Simulation summary

Within r2SCANh, EuB6 (Pm-3m) is found to have a C33 of 454 GPa, a C44 of 75.4 GPa and a C66 of 75.4 GPa. Measurements on it find a C44 of 60 GPa (single crystal, 200 K, ultrasonic). Within r2SCAN0, AlB2-type VB₂ is found to have a C33 of 612 GPa, a C44 of 260 GPa and a C66 of 324 GPa. MnB4 (P21/c) was studied in PBEsol, where its C33 equals 558 GPa, its C44 equals 247 GPa and its C66 equals 244 GPa. skutterudite IrAs₃ was studied in LAK, where its C33 equals 258 GPa, its C44 equals 88.4 GPa and its C66 equals 88.4 GPa. CsCl-type CsI was studied in PBEsol, where its C33 equals 24.9 GPa, its C44 equals 7.2 GPa and its C66 equals 7.2 GPa. In experiments on CsI (Pm-3m), the C44 is 6.29 GPa (CsCl type, single crystal, 298 K, adiabatic). Within optB88-vdW, α-Mg₃Bi₂ (P-3m1, No. 164) is found to have a C33 of 69.4 GPa, a C44 of 12.5 GPa and a C66 of 15.0 GPa. scheelite LiYF₄ was studied in LDA, where its C33 equals 184 GPa, its C44 equals 41.8 GPa and its C66 equals 22.3 GPa. Experimentally, LiYF4 (I41/a) has a C33 of 156 GPa (tetragonal, single crystal, 298 K), a C44 of 40.6 GPa (ultrasonic) and a C66 of 17.7 GPa (ultrasonic). δ-NbN was studied in HSEsol, where its C33 equals 816 GPa, its C44 equals 92.7 GPa and its C66 equals 92.7 GPa. Experiment gives NbN (Fm-3m) a C44 of 117 GPa (295 K, neutron scattering). Within r2SCAN+D4, LaNiO₂ (P4/mmm, No. 123) is found to have a C33 of 264 GPa, a C44 of 48.5 GPa and a C66 of 91.1 GPa. Within rev-vdW-DF2, jadarite (NaLiHSiB₃O₈) is found to have a C33 of 128 GPa, a C44 of 34.1 GPa and a C66 of 29.9 GPa. Within SCAN, rock-salt BaS (Fm-3m) is found to have a C33 of 101 GPa, a C44 of 18.8 GPa and a C66 of 18.8 GPa. alpha-quartz-type GaAsO4 (P3121) was studied in revPBE, where its C33 equals 79.4 GPa, its C44 equals 30.1 GPa and its C66 equals 18.3 GPa. In the lab, it shows a C33 of 103.5 GPa (single crystal, Brillouin spectroscopy), a C44 of 30.7 GPa (single crystal, Brillouin spectroscopy) and a C66 of 19.12 GPa (single crystal, Brillouin spectroscopy). Within r2SCAN+D3, cubic EuTiO₃ is found to have a C33 of 377 GPa, a C44 of 108 GPa and a C66 of 108 GPa. As measured, it has a C44 of 116.3 GPa (cubic perovskite, single crystal, 288 K, resonant ultrasound spectroscopy). Within BLYP, A15-type V₃Ge is found to have a C33 of 206 GPa, a C44 of 31.9 GPa and a C66 of 31.9 GPa. In experiments on V3Ge (Pm-3n), the C44 is 69.8 GPa (at room temperature, by ultrasonic pulses, on a single crystal). Within SCAN, CsSCN (Pnma, No. 62) is found to have a C33 of 29.8 GPa, a C44 of 2.4 GPa and a C66 of 3.2 GPa. Within r2SCANh, Cr₂GeC MAX phase is found to have a C33 of 255 GPa, a C44 of 104 GPa and a C66 of 93.7 GPa. Within AM05, portlandite (Ca(OH)₂) is found to have a C33 of 32.8 GPa, a C44 of 7.6 GPa and a C66 of 35.9 GPa. Experiment gives it a C33 of 35.4 GPa (single crystal, Brillouin scattering), a C44 of 12 GPa (portlandite, single crystal, Brillouin spectroscopy) and a C66 of 35 GPa (single crystal, Brillouin scattering). Within optB88-vdW, hcp Os is found to have a C33 of 803 GPa, a C44 of 245 GPa and a C66 of 246 GPa. In experiments on Os (P63/mmc), the C33 is 819.9 GPa (single crystal, 300 K), the C44 is 259.2 GPa (single crystal, 300 K) and the C66 is 268 GPa (single crystal). Within optB88-vdW, PrAlO3 (R-3c) is found to have a C33 of 404 GPa, a C44 of 121 GPa and a C66 of 112 GPa. MAX-phase Ti₂AlN was studied in r2SCAN0, where its C33 equals 335 GPa, its C44 equals 146 GPa and its C66 equals 156 GPa. Within r2SCAN+rVV10, BaMgF4 (Cmc21) is found to have a C33 of 105 GPa, a C44 of 25.7 GPa and a C66 of 34.3 GPa. monoclinic LaPO₄ was studied in BLYP, where its C33 equals 134 GPa, its C44 equals 41.7 GPa and its C66 equals 41.8 GPa. cubic KMnF₃ was studied in r2SCAN+D4, where its C33 equals 128 GPa, its C44 equals 25.1 GPa and its C66 equals 25.1 GPa. Experiment gives KMnF3 (Pm-3m) a C44 of 25.6 GPa (cubic, single crystal, Brillouin scattering). CsCl-type LaAg (Pm-3m, No. 221) was studied in RPBE, where its C33 equals 57.8 GPa, its C44 equals 20.6 GPa and its C66 equals 20.6 GPa. In the lab, it shows a C44 of 20.9 GPa (270 K, elastic constant measurement).